## CaMn2GeN4 (space group Pc)
r²SCAN results
volume per atom: 12.7 Å^3/atom

## intermetallic Co3Pt (space group Pmmn)
r²SCAN results
volume per atom: 12.0 Å^3/atom

## ZnMn2SiS5 (space group I4/mmm)
r2SCAN+rVV10 results
volume per atom: 19.6 Å^3/atom

## magnesium selenide (MgSe2) (space group R-3m)
r2SCAN+rVV10 results
volume per atom: 24.5 Å^3/atom

## nickel silicide (Ni3Si2) (space group P21/m)
r²SCAN results
volume per atom: 11.2 Å^3/atom

## CaAs2Se4 (space group P21/c)
r²SCAN results
volume per atom: 28.1 Å^3/atom

## yttrium gold fluoride (YAuF6) (space group Cmme)
r²SCAN results
volume per atom: 15.2 Å^3/atom

## Th2AsON (space group P3m1)
r2SCAN+rVV10 results
volume per atom: 19.8 Å^3/atom

## RbFeSiO4 (space group C2)
r²SCAN results
volume per atom: 16.4 Å^3/atom

## manganese gallium boride (MnGaB) (space group Cmcm)
r²SCAN results
volume per atom: 11.5 Å^3/atom

## intermetallic Ni2Pd3Cu3 (space group P4mm)
r²SCAN results
volume per atom: 12.6 Å^3/atom

## K8MnGa4Al3O16(OH)4 (space group P1)
r²SCAN results
volume per atom: 14.1 Å^3/atom

## Fe3Pd (space group Fm-3m)
r²SCAN results
volume per atom: 12.9 Å^3/atom
lab value: Fe3Pd (Pm-3m): volume = 13.91 Å³/atom (diffraction)

## copper germanide (Cu9Ge) (space group P-1)
r²SCAN results
volume per atom: 11.8 Å^3/atom

## MnTi2GeO6 (space group P-1)
r2SCAN+U results
volume per atom: 11.7 Å^3/atom

## BiCu3SnS4 (space group Cm)
r2SCAN+rVV10 results
volume per atom: 23.2 Å^3/atom